crystal; space group; system; theory; remark; result; expt.
monoclinic BeZnTe2; Pm, No. 6; -; TPSSh; -; calculated band gap 2.56 eV; -
trigonal WTi2Se6; P-31m, No. 162; -; PBEsol+SOC; -; "density of states within about 0.2 eV of the Fermi level 0.568 states/eV per atom; largest spin moment on one atom 0.819 μB; largest orbital moment on one atom, in size 0.063 μB"; -
tetragonal YAu4Ag2; I4/mmm, No. 139; +1% (001) biaxial strain; PET-MAD-S 1.6 (machine-learned potential); -; "energy relative to the unstrained cell 2.085 meV/atom; mean in-plane stress, positive in tension 1.663 GPa"; -
tetragonal SrCu2O2; I4_1/amd, No. 141; +0.5% (110) biaxial strain; GW (G0W0@r²SCAN); -; calculated smallest direct gap 2.730 eV; SrCu2O2 (I41/amd): band gap 3.2 eV (p-type)
Sc3Rh4CoC2; P4/mbm; -; PBE; -; largest spin moment on one atom 0.000 μB; -
monoclinic In2TaNbO8; P2, No. 3; -; HSE06; -; calculated band gap 4.96 eV; -
tetragonal HfIr; P4/mmm, No. 123; -; r2SCAN; -; "density 17.90 g/cm³; mean distance to the nearest neighbour 2.833 Å; lattice constant a 3.080 Å; lattice constant c 3.625 Å; mean distance from the Hf site to its 12 nearest neighbours 2.916 Å"; -
Ga6NSb5; P3m1; -; r2SCAN; -; density of states within about 0.4 eV of the Fermi level 0.121 states/eV per atom; -
cubic TiFe4In; F-43m, No. 216; -; LDA; doubtful; "longitudinal speed of sound in a polycrystal 6.154 km/s; transverse speed of sound in a polycrystal 3.273 km/s; elastic Debye temperature 471.9 K"; -
rhombohedral Hf2Mo3; R-3m, No. 166; -; HSE06; -; calculated band gap 0.00 eV; -
monoclinic SrMnNiGe2; C2, No. 5; -; SOGGA; doubtful: it includes the strain energy of another functional's geometry; formation energy -0.36 eV/atom; -
CsTlIn2ICl3; Pm; -; PBEsol; -; calculated band gap 2.14 eV; -
CO2; P42/mnm; at 1 GPa; LDA; -; volume 11.5 Å³/atom; CO2 (Pa-3) at ambient pressure: volume 14.82 Å³/atom (150 K, diffraction)
Ta2TiSiC4; P3m1; -; PET-MAD-S 1.6 (machine-learned potential); -; "shear modulus (Hill average) 83.98 GPa; Young's modulus (Hill average) 220.6 GPa; elastic constant C11 316.9 GPa; elastic constant C12 113.0 GPa; elastic constant C13 163.6 GPa; elastic constant C33 261.1 GPa"; -
CuAu-ordered InGaP2; P-4m2; on the lattice of InAlP2; LDA; -; electron effective mass 0.06 m_e; InGaP2 (alloy, F-43m): electron mass 0.092 m_e (film, optically detected cyclotron resonance)
orthorhombic Rh2Ni3; Immm, No. 71; -0.75% (001) biaxial strain; PBEsol; doubtful; largest spin moment on one atom 0.272 μB; -
monoclinic Na2VS2F; C2/m, No. 12; P = 4 GPa; PBEsol; -; "lattice constant a 5.735 Å; lattice constant b 3.290 Å; lattice constant c 9.202 Å; density 3.443 g/cm³; mean distance to the nearest neighbour 2.326 Å; shortest distance from F to its first shell of neighbours 2.291 Å"; -
orthorhombic BaCo2Ga5; Immm, No. 71; -; vdW-DF2; -; calculated band gap 0.00 eV; -
SnGeSi8; Imm2; +2% uniaxial strain along [001]; PBEsol; -; volume 21.7 Å³/atom; -
tetragonal HgFeC4N4S4; I-4, No. 82; -; PBEsol; -; volume 20.4 Å³/atom; -
cubic La3Li3Bi4; I-43d, No. 220; -; PBEsol0; -; calculated smallest direct gap 1.320 eV; -
trigonal CsMgBiCl6; P312, No. 149; P = 3 GPa; PET-MAD-S 1.6 (machine-learned potential); -; volume 29.4 Å³/atom; -
Hf3Ru4Ge4; Immm; -; PET-OMAD-S (machine-learned potential); -; formation energy -0.59 eV/atom; -
orthorhombic InAl2BP4; Imm2, No. 44; -; r2SCAN; -; volume 19.7 Å³/atom; -